{"compound": "GaK3Cl6", "space_group": "Fm-3m, cubic", "method": "PET-OMat-S (machine-learned potential)", "heat of formation [eV/atom]": -1.74}
{"compound": "orthorhombic GeSe", "system": "atomically thin sheet, 2-layer-thick film", "method": "DFT (LDA)", "conduction band minimum below the vacuum level [eV]": 3.83, "experiment": "GeSe (Pnma): electron affinity 4.27 eV (ionisation energy less the band gap)"}
{"compound": "ZrTiHf4S12", "system": "sheet", "method": "optB88-vdW", "ionization potential [eV]": 6.69}
{"compound": "T′-CuLa2O4(100)", "system": "thickness t = 7.9 Å", "method": "DFT-PBEsol", "average nearest-neighbor distance ⟨d_NN⟩ [Å]": 2.133, "slab thickness d between the centres of the outermost atoms [Å]": 6.050, "minimum nearest-neighbour distance [Å]": 1.869}
{"compound": "ordered MoTe0.5S1.5", "space_group": "Cm, monoclinic", "method": "PBE+D3(BJ)", "length of lattice vector a [Å]": 25.90, "lattice parameter b [Å]": 3.231, "c [Å]": 5.560, "crystallographic density D_x [g/cm^3]": 6.065, "average nearest-neighbor distance ⟨d_NN⟩ [Å]": 2.450, "angle β between the conventional lattice vectors a and c [°]": 102.0}
{"compound": "ordered Ga0.25Al0.75N", "space_group": "Pm, monoclinic", "system": "O on the N site (ON) (site 2 of 4), 1 out of 16", "method": "mBJ", "total spin moment per cell [Bohr magnetons]": 1, "largest on-site spin moment [Bohr magnetons]": 0.131}
{"compound": "wurtzite InSb(11-20)", "space_group": "P63mc, hexagonal", "system": "thickness t = 6.9 Å", "method": "DFT-r2SCAN", "average nearest-neighbor distance ⟨d_NN⟩ [Å]": 2.825, "slab thickness d between the centres of the outermost atoms [Å]": 5.133, "minimum nearest-neighbour distance [Å]": 2.807}
{"compound": "Ge2Si(001)", "space_group": "C2/c, monoclinic", "system": "12.9 Å film with H-terminated surfaces", "method": "DFT-r2SCAN", "conduction band minimum below the vacuum level [eV]": 3.50}
{"compound": "LuYO3(11-20)", "space_group": "P3m1, trigonal", "system": "thickness t = 5.5 Å", "method": "HSE06@PBE", "conduction band minimum below the vacuum level [eV]": 1.52}
{"compound": "BSb(110)", "space_group": "F-43m, cubic", "system": "thickness t = 7.5 Å", "method": "DFT-PBE", "ionization potential [eV]": 4.74}
{"compound": "TaN", "system": "slab cut parallel to the (10-10) plane, about 7 Å thick, with vanadium in place of the outermost tantalum", "method": "DFT (LDA)", "work function [eV]": 4.23}
{"compound": "Co4Rh", "space_group": "Immm, orthorhombic", "method": "DFT-PBEsol", "electronic DOS in a window of about ±0.2 eV centered on the Fermi energy [states/eV per atom]": 1.301, "spin polarization ratio near the Fermi energy [%]": -40.06, "largest on-site spin moment [Bohr magnetons]": 1.684}
{"compound": "PdLaKO3(100)", "space_group": "C2/m, monoclinic", "system": "thickness t = 19.6 Å", "method": "MACE-MPA-0 (machine-learned potential)", "surface energy [J/m2]": 0.54}
{"compound": "tetragonal WSi2", "space_group": "I4/mmm", "system": "(001) surface, 7.8 Å film", "method": "DFT-PBEsol", "electronic DOS in a window of about ±0.2 eV centered on the Fermi energy [states/eV per atom]": 0.592}
{"compound": "BPC2(110)", "space_group": "P2221, orthorhombic", "system": "thickness t = 5.7 Å", "method": "HSE06@PBE", "ionization potential [eV]": 4.72}
{"compound": "willemite-II Si3N4", "system": "C on the N site (CN), 1 out of 16", "method": "DFT-PBEsol", "length of lattice vector a [Å]": 6.499, "mean dopant-site bond length (CN = 3) [Å]": 1.825, "change in cell volume per atom [%]": 1.177}
{"compound": "Ni2MnGa", "space_group": "I4/mmm", "system": "(100) surface, 3.7 Å film", "method": "vdW-DF-C09", "work function [eV]": 4.19}
{"compound": "AlTi4C2As", "space_group": "P-6m2, hexagonal", "method": "DFT (LDA)", "electronic DOS in a window of about ±0.4 eV centered on the Fermi energy [states/eV per atom]": 0.506}
{"compound": "AlTi6SiC4", "space_group": "P-6m2, hexagonal", "system": "neutral vacant C site (VC) (site 2 of 2), supercell of 48 atoms", "method": "DFT-r2SCAN", "electronic DOS in a window of about ±0.4 eV centered on the Fermi energy [states/eV per atom]": 0.345}
{"compound": "ordered SrZr0.5Ti0.5O3(100)", "space_group": "I4/m, tetragonal", "system": "thickness t = 5.7 Å", "method": "DFT-r2SCAN", "ionization potential [eV]": 5.65}
{"compound": "h-MgO", "space_group": "P63/mmc", "system": "(0001) surface, 12.7 Å film", "method": "rigid-ion Morse (force field)", "surface energy [J/m2]": 0.88, "experiment": "MgO (Fm-3m): mean surface energy 1 J/m² (298 K)"}
{"compound": "FeTiS2(10-10)", "space_group": "P-3m1, trigonal", "system": "thickness t = 11.6 Å", "method": "vdW-DF2", "remark": "doubtful", "electronic DOS in a window of about ±0.2 eV centered on the Fermi energy [states/eV per atom]": 0.709, "spin polarization ratio near the Fermi energy [%]": -60.43, "largest on-site spin moment [Bohr magnetons]": 2.635}
{"compound": "NaAs(100)", "space_group": "P212121, orthorhombic", "system": "thickness t = 5.9 Å", "method": "DFT-PBEsol", "ionization potential [eV]": 3.67}
{"compound": "ZrGeSi4N8", "space_group": "C2/m, monoclinic", "method": "HSE06@PBE", "calculated largest energy gap near the Fermi level [eV]": 2.650, "calculated HOMO-LUMO energy gap ΔE_HL [eV]": 2.650}